* hexagonal MoP, at p = 4 GPa: AM05 density of states N(E) averaged over approximately EF ± 0.2 eV 0.366 states/eV per atom, average band velocity magnitude at EF 6.549 10⁵ m/s, ħω_p (directional average) 5.696 eV, Drude ħω_p (ab-plane component) 5.383 eV, bare c-axis plasma frequency ωp,c 6.273 eV, product of resistivity and electron mean free path, averaged over directions 10.89 10⁻¹⁶ Ω m²
* fluorite-type PtSn2, uniaxial strain ε = -3% along [111]: DFT (LDA) density of states N(E) averaged over approximately EF ± 0.2 eV 0.365 states/eV per atom, average band velocity magnitude at EF 8.423 10⁵ m/s
* rock-salt ZrC in Fm-3m, cubic, at p = 6 GPa: DFT (LDA) density of states N(E) averaged over approximately EF ± 0.2 eV 0.149 states/eV per atom
* fluorite-type NbH2 in Fm-3m, cubic, uniaxial ε_[001] = +2.4%, ε⊥ = 0: DFT (PBE) density of states N(E) averaged over approximately EF ± 0.2 eV 0.339 states/eV per atom, average band velocity magnitude at EF 5.334 10⁵ m/s
* B2 RhAl: LAK density of states N(E) averaged over approximately EF ± 0.2 eV 0.256 states/eV per atom, average band velocity magnitude at EF 5.819 10⁵ m/s
* Pt3Ni2 in P-3m1, trigonal: DFT (PBE) density of states N(E) averaged over approximately EF ± 0.2 eV 1.957 states/eV per atom
* YGa2 in P6/mmm, hexagonal: AM05 density of states N(E) averaged over approximately EF ± 0.2 eV 0.420 states/eV per atom, average band velocity magnitude at EF 6.350 10⁵ m/s
* Ir2GeSi in Fm-3m, cubic: DFT (PBEsol) (remark: doubtful) density of states N(E) averaged over approximately EF ± 0.2 eV 1.126 states/eV per atom
* alpha-Ti in P63/mmc: DFT (PBEsol) density of states N(E) averaged over approximately EF ± 0.2 eV 1.066 states/eV per atom, average band velocity magnitude at EF 2.748 10⁵ m/s, ħω_p (directional average) 3.938 eV, Drude ħω_p (ab-plane component) 3.906 eV, bare c-axis plasma frequency ωp,c 4.002 eV, product of resistivity and electron mean free path, averaged over directions 11.40 10⁻¹⁶ Ω m²; vs experiment: plasma energy 2.52 eV (Drude fit by eye to infrared optical constants)
* TaNbC in P3m1, trigonal, in the unit cell of TaNbN: DFT (PBEsol) density of states N(E) averaged over approximately EF ± 0.2 eV 0.354 states/eV per atom, average band velocity magnitude at EF 3.491 10⁵ m/s, ħω_p (directional average) 3.230 eV, Drude ħω_p (ab-plane component) 3.199 eV, bare c-axis plasma frequency ωp,c 3.292 eV, product of resistivity and electron mean free path, averaged over directions 21.70 10⁻¹⁶ Ω m²
* sudburyite (PdSb), ε_biax = +1% in the (0001) plane: PBE+rVV10L density of states N(E) averaged over approximately EF ± 0.2 eV 0.477 states/eV per atom, average band velocity magnitude at EF 7.817 10⁵ m/s, strain energy per atom 2.210 meV atom⁻¹, average of the two in-plane principal stresses (tension taken as positive) 1.566 GPa
* IrAl3 in P63/mmc, hexagonal: DFT (PBEsol) density of states N(E) averaged over approximately EF ± 0.2 eV 0.241 states/eV per atom
* Ba2N in R-3m, rhombohedral, at p = 1 GPa: r2SCAN+rVV10 density of states N(E) averaged over approximately EF ± 0.2 eV 0.567 states/eV per atom, average band velocity magnitude at EF 2.983 10⁵ m/s
* MoSiC2 in P63mc, hexagonal: MS2 density of states N(E) averaged over approximately EF ± 0.2 eV 0.310 states/eV per atom
* C15 LaRu2 in Fd-3m, cubic: DFT (PBE) density of states N(E) averaged over approximately EF ± 0.2 eV 1.415 states/eV per atom
* Lu3PbC in Pm-3m, on the lattice of Sc3PbC: SCAN density of states N(E) averaged over approximately EF ± 0.2 eV 0.325 states/eV per atom
* AlB2-type YB2: DFT (PBE) density of states N(E) averaged over approximately EF ± 0.2 eV 0.325 states/eV per atom, average band velocity magnitude at EF 6.030 10⁵ m/s, ħω_p (directional average) 5.192 eV, Drude ħω_p (ab-plane component) 5.389 eV, bare c-axis plasma frequency ωp,c 4.774 eV, product of resistivity and electron mean free path, averaged over directions 11.54 10⁻¹⁶ Ω m²
* Hf in Fm-3m, cubic: PW91 density of states N(E) averaged over approximately EF ± 0.2 eV 1.413 states/eV per atom, average band velocity magnitude at EF 4.842 10⁵ m/s
* Pb in Fm-3m, cubic, at p = 4 GPa: DFT (PBE) density of states N(E) averaged over approximately EF ± 0.2 eV 0.485 states/eV per atom, average band velocity magnitude at EF 14.53 10⁵ m/s
* silver subfluoride (Ag2F) in P-3m1: DFT (PBEsol) density of states N(E) averaged over approximately EF ± 0.2 eV 0.123 states/eV per atom, ħω_p (directional average) 4.711 eV, Drude ħω_p (ab-plane component) 5.461 eV, bare c-axis plasma frequency ωp,c 2.631 eV, product of resistivity and electron mean free path, averaged over directions 22.68 10⁻¹⁶ Ω m², basal-plane ρλ 16.95 10⁻¹⁶ Ω m²
* hexagonal MgB2, at p = 20 GPa: WC density of states N(E) averaged over approximately EF ± 0.2 eV 0.222 states/eV per atom, average band velocity magnitude at EF 8.713 10⁵ m/s
* YPd2In in Fm-3m, cubic, in the unit cell of YAu2In: DFT (LDA) density of states N(E) averaged over approximately EF ± 0.2 eV 0.520 states/eV per atom, average band velocity magnitude at EF 6.671 10⁵ m/s
* ScAuGe in P63mc, hexagonal, ε_biax = -3% in the (0001) plane: DFT (r2SCAN) (remark: doubtful) density of states N(E) averaged over approximately EF ± 0.2 eV 0.156 states/eV per atom
* CaF2-type CoSi2: DFT (PBEsol) density of states N(E) averaged over approximately EF ± 0.2 eV 0.339 states/eV per atom, average band velocity magnitude at EF 7.560 10⁵ m/s, VRH shear modulus G 72.93 GPa, polycrystalline Young's modulus (Hill) 194.5 GPa, elastic stiffness constant C11 262.3 GPa, elastic stiffness constant C12 160.9 GPa; vs experiment: Young's modulus 160 GPa, C11 225 GPa (single crystal, 298 K, ultrasonic), C12 138 GPa (single crystal, 298 K, ultrasonic)